## C$_{20}$H$_{22}$Cl$_2$N$_2$O$_6$PdS$_2$ in P$\bar{1}$, no. 2
r2SCAN+rVV10 shifted to the HSE06 gap results
n(0): 1.85
clamped-ion dielectric permittivity ε(∞): 3.42
589 nm refractive index: 1.92
Δn (long-wavelength limit): 0.305
birefringence value (Δn) at λ = 589 nm: 0.366
direct absorption onset at α = 1 μm⁻¹: 2.92 eV

## La$_3$N$_8$NpP$_2$ in P$\bar{3}$m1, no. 164
r2SCAN shifted to the HSE06 gap results
n(0): 2.65
clamped-ion dielectric permittivity ε(∞): 7.01
589 nm refractive index: 2.89
Δn (long-wavelength limit): 0.058
birefringence value (Δn) at λ = 589 nm: 0.058
direct absorption onset at α = 1 μm⁻¹: 2.36 eV

## CsMn$_3$O$_6$ in C2/m, no. 12
r2SCAN+U shifted to the HSE06 gap results
n(0): 2.10
clamped-ion dielectric permittivity ε(∞): 4.40
589 nm refractive index: 2.30
Δn (long-wavelength limit): 0.421
birefringence value (Δn) at λ = 589 nm: 0.658
direct absorption onset at α = 1 μm⁻¹: 2.27 eV

## MgSb$_2$Te$_4$ in C2/m, no. 12
r2SCAN+rVV10 shifted to the HSE06 gap results
n(0): 4.49
clamped-ion dielectric permittivity ε(∞): 20.2
589 nm refractive index: 5.35
Δn (long-wavelength limit): 0.342
birefringence value (Δn) at λ = 589 nm: 1.123
direct absorption onset at α = 1 μm⁻¹: 1.12 eV

## Cu$_4$K$_2$S$_9$Y$_4$ in C2/m, no. 12
r2SCAN shifted to the HSE06 gap results
n(0): 2.46
clamped-ion dielectric permittivity ε(∞): 6.04
589 nm refractive index: 2.66
Δn (long-wavelength limit): 0.108
birefringence value (Δn) at λ = 589 nm: 0.173
direct absorption onset at α = 1 μm⁻¹: 2.90 eV

## SSeSr$_2$ in R3m, no. 160
r2SCAN+rVV10 shifted to the HSE06 gap results
n(0): 2.13
clamped-ion dielectric permittivity ε(∞): 4.54
589 nm refractive index: 2.22
Δn (long-wavelength limit): 0.057
birefringence value (Δn) at λ = 589 nm: 0.071
Abbe value: 16

## orpiment (arsenic(III) sulfide) in P2$_1$/c, no. 14
r2SCAN+rVV10 shifted to the HSE06 gap results
n(0): 2.69
clamped-ion dielectric permittivity ε(∞): 7.21
589 nm refractive index: 2.90
Δn (long-wavelength limit): 0.344
birefringence value (Δn) at λ = 589 nm: 0.417
Abbe value: 9.4
expt.: refractive index 3.02 (at 671 nm, greatest principal value, principal index alpha in lithium light), electronic permittivity 7.5, size of the birefringence 0.62 (orpiment, at 589 nm)

## Cs$_3$F$_6$W in P4/mnc, no. 128
r2SCAN+U shifted to the HSE06 gap results
n(0): 1.57
clamped-ion dielectric permittivity ε(∞): 2.46
589 nm refractive index: 1.58
Δn (long-wavelength limit): 0.005
birefringence value (Δn) at λ = 589 nm: 0.005
direct absorption onset at α = 1 μm⁻¹: 4.70 eV

## CsGdSeTe in P6$_3$mc, no. 186
r2SCAN+rVV10 shifted to the HSE06 gap results
n(0): 2.42
clamped-ion dielectric permittivity ε(∞): 5.87
589 nm refractive index: 2.70
Δn (long-wavelength limit): 0.104
birefringence value (Δn) at λ = 589 nm: 0.243
direct absorption onset at α = 1 μm⁻¹: 2.50 eV

## Cl$_6$CoIrTl in C2, no. 5
r2SCAN+U+rVV10 shifted to the HSE06 gap results
n(0): 1.97
clamped-ion dielectric permittivity ε(∞): 3.88
589 nm refractive index: 2.03
Δn (long-wavelength limit): 0.011
birefringence value (Δn) at λ = 589 nm: 0.013
Abbe value: 20

## AmCs$_2$F$_6$Rb in R$\bar{3}$m, no. 166
r2SCAN shifted to the HSE06 gap results
n(0): 1.44
clamped-ion dielectric permittivity ε(∞): 2.08
589 nm refractive index: 1.45
Δn (long-wavelength limit): 0.008
birefringence value (Δn) at λ = 589 nm: 0.008
Abbe value: 88

## GdO$_2$SeTb in P3m1, no. 156
r2SCAN shifted to the HSE06 gap results
n(0): 2.25
clamped-ion dielectric permittivity ε(∞): 5.08
589 nm refractive index: 2.33
Δn (long-wavelength limit): 0.038
birefringence value (Δn) at λ = 589 nm: 0.040
Abbe value: 24